At the r²SCAN level, Ge4Si (I-4m2) shows a volume of 22.2 Å³/atom.

At the EAM (force field) level, Co3Ni (P-6m2) shows a volume of 11.0 Å³/atom.

As measured, unstrained SiO2 (P63/mmc) has a volume of 15.23 Å³/atom (diffraction). At the Vashishta (force field) level, β-tridymite SiO2 (P63/mmc) (uniaxial strain ε = -2.4% along [11-20]) shows a volume of 16.9 Å³/atom.

At the r²SCAN level, AlLaLi2 (Fm-3m) shows a volume of 21.5 Å³/atom.

At the PBEsol level, Sn2Ni3Sb2 (C2/m) (+2% (100) biaxial strain) shows a volume of 18.1 Å³/atom.

At the PET-OMat-S+D3(BJ) (machine-learned potential) level, HfSiC2 (R3m) shows a volume of 13.0 Å³/atom.

When OsO4 (C2) is measured, the volume is 16.43 Å³/atom (diffraction). According to r2SCAN+D3(BJ), OsO4 (C2/c) has a volume of 15.1 Å³/atom.

In experiments on MnTe (P63/mmc), the volume is 24.89 Å³/atom (diffraction). At the PBEsol level, MnTe (P63/mmc) shows a volume of 21.5 Å³/atom.

According to PET-OMat-S (machine-learned potential), Co4V4N (Imm2) has a volume of 11.2 Å³/atom.

According to r²SCAN, Ga3AlP3N (R3m) has a volume of 17.9 Å³/atom.

According to r2SCAN+rVV10, HfCaSc2O6 (R-3) (pressurized to 3 GPa) has a volume of 12.9 Å³/atom.

At the WC level, MoSi2-type Al2Fe (I4/mmm) shows a volume of 12.6 Å³/atom.